At the DFT-LDA level, trigonal RuCoNiSi6 (space group P3m1, No. 156) shows a mean atomic volume of 13.1 Å³/atom.
At the GGA-PBEsol level, tetragonal Pb2TiSnO6 (space group P4/mmm, No. 123) shows a mean atomic volume of 12.8 Å³/atom.
According to GGA-PBE, hexagonal BeY2As2Te (space group P-6m2, No. 187) has a mean atomic volume of 29.8 Å³/atom.
According to GGA-PBEsol, orthorhombic ScTaO2 (space group Pnnm, No. 58) has a mean atomic volume of 10.6 Å³/atom.
At the PET-MAD-S 1.6 (machine-learned potential) level, rhombohedral InBSbAs (space group R3m, No. 160) shows a mean atomic volume of 22.3 Å³/atom.
At the PET-OMAD-S (machine-learned potential) level, ZB GaAs shows a mean atomic volume of 22.7 Å³/atom. Experiment gives it a volume of 22.59 Å³/atom (diffraction).
At the PET-OMat-S (machine-learned potential) level, hexagonal HfWN2 (space group P-6m2, No. 187) shows a mean atomic volume of 11.0 Å³/atom.
At the GGA-PBE level, rock salt InN shows a mean atomic volume of 13.2 Å³/atom. When InN (P63mc) is measured, the volume is 15.39 Å³/atom (diffraction).
At the bond-order (force field) level, cubic ZnTe (space group F-43m, No. 216) (+1.6% equibiaxial strain in (001)) shows a mean atomic volume of 27.7 Å³/atom. In experiments on unstrained ZnTe (F-43m), the volume is 28.22 Å³/atom (diffraction).
At the rigid-ion Morse (force field) level, monoclinic MgZn2O3 (space group Cm, No. 8) (under uniaxial strain of +1.6% in the [100] direction) shows a mean atomic volume of 11.8 Å³/atom.
At the GGA-PBE level, tetragonal MgZrOs2C4 (space group P4mm, No. 99) (-2% equibiaxial strain in (110)) shows a mean atomic volume of 12.1 Å³/atom.
According to SevenNet-l3i5 (machine-learned potential), monoclinic Li4YNbO6 (space group C2, No. 5) has a mean atomic volume of 10.6 Å³/atom.
At the rev-vdW-DF2 level, rhombohedral Hf2Si3C4Ge (space group R3m, No. 160) (+1.5% equibiaxial strain in (0001)) shows a mean atomic volume of 14.0 Å³/atom.
According to GGA-PBE, cubic PbTiO3 (space group Pm-3m, No. 221) (P = 16 GPa) has a mean atomic volume of 11.6 Å³/atom. In experiments on PbTiO3 (P4mm) at ambient pressure, the volume is 12.67 Å³/atom (158 K, diffraction).
At the GGA-PBE level, DyPtBi (space group F-43m) (-1% biaxial strain in the (001) plane) shows a mean atomic volume of 25.7 Å³/atom.
According to DFT-LDA, trigonal Pb3SiC2 (space group P3m1, No. 156) has a mean atomic volume of 19.8 Å³/atom.
According to GGA-PBEsol, monoclinic ordered Ga0.5Al0.5 (space group C2/m, No. 12) (+2% equibiaxial strain in (001)) has a mean atomic volume of 17.4 Å³/atom.
According to GGA-PBE, tetragonal InLiO (space group P4/mmm, No. 123) has a mean atomic volume of 13.8 Å³/atom.
At the MEAM (force field) level, MnFe5 (space group P2/m) (+1% biaxial strain in the (010) plane) shows a mean atomic volume of 12.0 Å³/atom.
At the revTPSS level, α-Zr (space group P63/mmc, No. 194) shows a mean atomic volume of 22.9 Å³/atom. In the lab, it shows a volume of 23.28 Å³/atom (diffraction).
According to GGA-PBEsol, tetragonal RuIrO4 (space group P-421m, No. 113) (+1.5% equibiaxial strain in (110)) has a mean atomic volume of 10.7 Å³/atom.
According to r²SCAN, monoclinic PtPdGeSi (space group Pm, No. 6) (under uniaxial strain of +1.6% in the [100] direction) has a mean atomic volume of 15.7 Å³/atom.
At the GGA-PBEsol level, hexagonal CoCu (space group P63/mmc, No. 194) shows a mean atomic volume of 10.8 Å³/atom.
At the SevenNet-l3i5+D3(BJ) (machine-learned potential) level, monoclinic Sc3InAlN5 (space group Cm, No. 8) shows a mean atomic volume of 11.0 Å³/atom.
At the r²SCAN level, tetragonal BaAl2ZrO6 (space group I-42m, No. 121) shows a mean atomic volume of 10.7 Å³/atom.
At the GGA-PBE level, monoclinic InGa5P6 (space group Cm, No. 8) (+1.5% equibiaxial strain in (001)) shows a mean atomic volume of 22.1 Å³/atom.
According to GGA-PBE, orthorhombic Nb3Mo2CN4 (space group Amm2, No. 38) (+0.75% equibiaxial strain in (001)) has a mean atomic volume of 10.8 Å³/atom.
According to DFT-LDA, La2Y2Si3 (space group P-6m2) has a mean atomic volume of 29.8 Å³/atom.
According to MACE-MPA-0 (machine-learned potential), trigonal InBP2 (space group P3m1, No. 156) (under uniaxial strain of +1% in the [0001] direction) has a mean atomic volume of 18.3 Å³/atom.
At the GGA-PBEsol level, yavapaiite-type BaMoP2O8 (-0.8% equibiaxial strain in (001)) shows a mean atomic volume of 14.0 Å³/atom. In the lab, unstrained BaMoP2O8 (C2/m) shows a volume of 14.06 Å³/atom (diffraction).
At the GGA-PBEsol level, hexagonal Zr2V (space group P-6m2, No. 187) shows a mean atomic volume of 19.2 Å³/atom.
At the DFT-LDA level, rhombohedral Al2Se2Te (space group R3m, No. 160) shows a mean atomic volume of 22.5 Å³/atom.